Calculated properties

We ran OFR2 on YRhC2 [Amm2] (+2% uniaxial strain along [010], other dimensions held) and found that its computed band gap is 0.00 eV. When RbSr2O6I [R-3] is calculated with revM11, the computed band gap is 9.92 eV. We ran WC on TiAl3-type VPt3 and found that its computed band gap is 0.00 eV. We ran HISS on ordered InP0.2As0.8 [R3m] and found that its computed band gap is 0.83 eV. When Zn4P2IBr [I-4] is calculated with HSE06, the computed band gap is 2.77 eV. We ran HSE06 on SrCdBiF [P4/nmm] (-2% uniaxial strain along [110]) and found that its computed band gap is 0.87 eV. We ran HSE06 on BaRh2Zn intermetallic [R-3m] and found that its computed band gap is 0.00 eV. We ran HSE06 on the gold bismuth arsenide AuBiAs [P3m1] and found that its computed band gap is 0.00 eV. We ran HSE06 on the potassium telluride K2Te [Fm-3m] and found that its computed band gap is 2.92 eV. When the sodium magnesium aluminum sulfide NaMg2AlS4 [I-42m] ((100) in-plane biaxial strain of +1.2%) is calculated with HSE06, the computed band gap is 4.40 eV. As measured, BaZrN2 (P4/nmm) has a band gap of 1.97 eV (polycrystal, optical absorption edge). We ran TASK on the barium zirconium nitride BaZrN2 [I-42d] and found that its computed band gap is 3.36 eV. We ran LDA on V5Ni [P2/m] and found that its computed band gap is 0.00 eV. When the hafnium tantalum vanadium carbide HfTa2VC2 [Pm] (in the unit cell of TiTa2VC2) is calculated with rev-vdW-DF2, the computed band gap is 0.00 eV. We ran r²SCAN on Ag2Cu5Al intermetallic [I4/mmm] (in the unit cell of Ag2Zn5Al) and found that its computed band gap is 0.00 eV. When As1 Ba1 Bi1 O6 [P312] is calculated with r²SCAN, the computed band gap is 2.21 eV. When Ga1 In1 S1 Se2 [Cc] ((010) in-plane biaxial strain of -1%) is calculated with HISS, the computed band gap is 2.53 eV. We ran HSEsol on ZrRuFeSn intermetallic [F-43m] and found that its computed band gap is 1.19 eV. When Au5In [R32] is calculated with r²SCAN, the computed band gap is 0.00 eV. We ran r²SCAN on the magnesium molybdenum nitride MgMoN2 [P6_3/mmc] (-2% [0001] uniaxial strain) and found that its computed band gap is 0.66 eV. When Y2ScAl6 intermetallic [P6/mmm] (in the unit cell of Y2ScGa6) is calculated with TM (remark: doubtful: it relaxed to a cell whose proportions differ from the given one's by over 8%), the computed band gap is 0.00 eV. When Li1 Na1 O4 S1 [I-4] is calculated with PBEsol+D3, the computed band gap is 5.56 eV. When Se2 Te1 Zn3 [P3m1] is calculated with HSE06, the computed band gap is 1.53 eV. When the calcium cadmium zinc telluride Ca2CdZn2Te5 [I-4m2] is calculated with HSEsol, the computed band gap is 2.06 eV. When As1 Rh1 Se1 [P2_13] (+1.5% biaxial (111) strain at constant perpendicular cell length) is calculated with MN12-SX, the computed band gap is 1.74 eV.